Calculations on KAlF₄ (P4/mbm) with DD-RSH-CAM yield a calculated E_gap of 14.3 eV.
Calculations on ScAsS (P4/nmm) with r²SCAN yield a crystallographic density Dx of 4.62 g/cm³, a formation energy ΔEcp relative to the most competing phases of 59 meV atom⁻¹, a cohesive energy per atom of 4.80 eV/atom and an electronic density of states at the Fermi level N(EF) of 0.08 per eV per atom.
Calculations on a Nb₄SiC₂(130) slab (Cmcm) with r²SCAN yield a surface energy per unit area of 1.9 J/m^2.
Calculations on a Hf₂TiO₆(311̄) slab (P2₁/c) with r²SCAN yield a surface energy per unit area of 1.2 J/m^2.
With time-dependent r²SCAN, we obtain for V₃B₂ (P4/mbm) a TDDFT principal electron energy-loss peak position of 24.1 eV.
With perturbation theory (r²SCAN), we obtain for Li2HgSnTe4 (I-42m) a high-frequency dielectric constant used as input to AMSET of 8.1.
With r²SCAN+rVV10, we obtain for zinc-blende GaP (F-43m) a lattice thermal conductivity along the a axis at room temperature from the Boltzmann transport equation with r2SCAN of 106.58 W m⁻¹ K⁻¹, a lattice thermal cond. κ_latt ∥ b (T = 300 K, r2SCAN, Boltzmann eq.) of 106.58 W m⁻¹ K⁻¹, a c-axis lattice thermal conductivity at room temperature from the Boltzmann transport equation with r2SCAN of 106.58 W m⁻¹ K⁻¹, a phonon mean free path at 50% cumulative lattice thermal conductivity at room temperature (BTE, r2SCAN) of 721.3 nm, a Tr(κL)/3 of the isotopically pure material at room temperature (BTE, r2SCAN functional) of 118.97 W m⁻¹ K⁻¹ and a r2SCAN BTE 4ph share of heat-carrying phonon scattering at room temperature of 15.9 %. As measured, it has a thermal conductivity of 77 W/(m K) (zincblende, 298 K) and a thermal conductivity of 75.2 W/(m K) (300 K).
With r²SCAN, we obtain for a Tc₃Ru(111) slab (Pm3̄m) a work function of 4.8 eV.
With HSE, we obtain for delta-GaSe (P6₃mc) a calculated lowest direct bandgap of 1.86 eV and a calculated band gap including spin-orbit coupling of 1.84 eV. Experiment gives GaSe (P63mc) a band gap of 2.3 eV (film, 3 layers, 77 K, scanning tunnelling spectroscopy).
Calculations on a ZnAl₂GeN₄(230) slab (Pmn2₁) with r²SCAN yield a surface energy per unit area of 2.1 J/m^2.
With HSE, we obtain for NaLa₅Te₈ (I4̄) a formation enthalpy of -1.8 eV/atom.
With HSE, we obtain for Bi₂Te₃ (C2/m) a calculated lowest direct bandgap of 0.68 eV. As measured, Bi2Te3 (R-3m) has a smallest direct gap of 0.18 eV.
With r²SCAN+rVV10, we obtain for BiInTa2O8 (P2/c) a G of 69 GPa and a Young modulus of 183 GPa.
With r²SCAN, we obtain for Cu₂B₂Se₃S (C2) a lattice thermal conductivity along the a axis at room temperature from the Boltzmann transport equation with r2SCAN of 7.51 W m⁻¹ K⁻¹, a lattice thermal cond. κ_latt ∥ b (T = 300 K, r2SCAN, Boltzmann eq.) of 6.80 W m⁻¹ K⁻¹, a c-axis lattice thermal conductivity at room temperature from the Boltzmann transport equation with r2SCAN of 6.82 W m⁻¹ K⁻¹, a phonon mean free path at 50% cumulative lattice thermal conductivity at room temperature (BTE, r2SCAN) of 123.8 nm, a Tr(κL)/3 of the isotopically pure material at room temperature (BTE, r2SCAN functional) of 7.19 W m⁻¹ K⁻¹ and a r2SCAN BTE 4ph share of heat-carrying phonon scattering at room temperature of 6.0 %.
With r²SCAN+rVV10, we obtain for a GeBrF₃(113) slab (Cmc2₁) a surface energy per unit area of 0.1 J/m^2.
Calculations on a ScFeCo₂(101̄7) slab (R3̄m) with r²SCAN yield a surface energy per unit area of 2.3 J/m^2.